Computed values

- orthorhombic Zr2Ag2Ga3Sn in Fmmm, no. 69: rMS-RPBEl calculated bandgap energy 0.00 eV
- monoclinic Li2Ga2SiS6 in Cc, no. 9: GGA-PBEsol effective mass of electrons 0.43 m₀
- monoclinic Mg2Pb2P3As in C2, no. 5, fixed Mg2Sn2P3As cell: PET-MAD-S 1.6 (machine-learned potential) K_0 65 GPa
- monoclinic Cu2InAlO4 in P2/m, no. 10, biaxially strained by -1% in the (100) plane: GGA-PBEsol calculated minimum direct band gap 1.210 eV
- rhombohedral LaCuAl4Ge2 in R-3m, no. 166: GGA-PBEsol mean atomic volume 19.5 Å3/atom
- L21 VFe2Al, biaxially strained by -1% in the (001) plane: r²SCAN ρ 7.054 g/cm³, mean nearest-neighbor separation 2.438 Å, shortest bond length from Fe to its first coordination sphere 2.438 Å, largest Fe–ligand distance in the first coordination shell 2.438 Å, out-of-plane strain normal to (001) 0.585 %
- tetragonal Hf4NbGa3 in I4/mmm, no. 139: MACE-MPA-0 (machine-learned potential) lowest optical-branch frequency at the BZ center (negative for an imaginary mode) 73.69 cm⁻¹
- Ba5SrLa2Sn8 in I4/mmm: HSE mean atomic volume 35.8 Å3/atom
- orthorhombic Ti2Sb in Pnma, no. 62: r²SCAN+rVV10 density of states N(E) averaged over approximately E_F ± 0.4 eV 0.864 states/eV per atom
- tetragonal Mn4Co3Ni in I4/mmm, no. 139: MACE-MPA-0 (machine-learned potential) Voigt–Reuss–Hill shear modulus 92.94 GPa, Hill Young's modulus E_H 236.3 GPa, elastic stiffness constant C11 326.3 GPa, elastic stiffness constant C12 54.36 GPa, elastic stiffness constant C13 136.4 GPa, elastic stiffness constant C33 241.0 GPa
- cubic ZrTe in F-43m, no. 216: GGA-PBEsol mean atomic volume 33.0 Å3/atom [lab value: ZrTe (P-6m2): volume = 23.68 Å³/atom (diffraction)]
- tetragonal CoAg in P4/nmm, no. 129: GGA-PBEsol (remark: without LO-TO splitting) highest-frequency Γ mode without LO–TO splitting 267 cm⁻¹
- TiSn2NbS8 in P3m1: optB88-vdW density of states N(E) averaged over approximately E_F ± 0.4 eV 0.303 states/eV per atom
- monoclinic In2O3 in C2/m, no. 12, biaxially strained by -3% in the (001) plane: r²SCAN calculated minimum direct band gap 1.452 eV [lab value: unstrained In2O3 (cubic, Ia-3): band gap = 2.8 eV (direct)]
- hexagonal U3O8, relaxed from P-62m: MACE-MPA-0 (machine-learned potential) heat of formation -3.39 eV/atom [lab value: U3O8 (orthorhombic, Amm2): formation enthalpy = -3574.8 kJ/mol (298 K)]
- monoclinic C3H6WN2O6 in P2_1/m, no. 11: DD-RSH-CAM calculated bandgap energy 6.84 eV